| Crystal | Space group | System | measured | Functional | Remark | Calculated smallest valence-to-conduction band gap at the same k-point [eV] |
|---|---|---|---|---|---|---|
| orthorhombic lead selenide (PbSe) | Cmcm | isolated sheet, 1 layer | bulk PbSe (rocksalt, Fm-3m): smallest direct gap 0.29 eV (300 K) | HSEsol | - | 1.766 |
| Cu2ZrWO6 | R-3 | (11-20) surface, 5.2 Å film | - | PBEsol | - | 1.707 |
| orthorhombic PbHfS3 | Pnma | - | - | PBE | - | 1.494 |
| columbite titanium dioxide(001) surface | - | 9.9 Å film | bulk TiO2 (anatase, I41/amd): smallest direct gap 3.98 eV (experiment quoted from earlier work) | PBE | - | 2.555 |
| trigonal LaScTe3 | P3m1 | isolated sheet, 2 layers | - | HSE06 | doubtful: the gap is so narrow that the bands may be crossed or inverted | 0.525 |
| monoclinic WMoS2Se2 | Cm | isolated sheet, 2 layers | WMoS2Se2 (alloy, P63/mmc): optical gap 1.74 eV (nanostructure, UV-Vis absorbance) | PBE+D3(BJ) | - | 1.398 |
| tetragonal RbKBrI(110) surface | P4/mmm | 3.5 Å film | - | PBE | - | 3.910 |
| orthorhombic PbGeSSe(100) surface | Pmn21 | 4.1 Å film | - | HSE06 | - | 1.932 |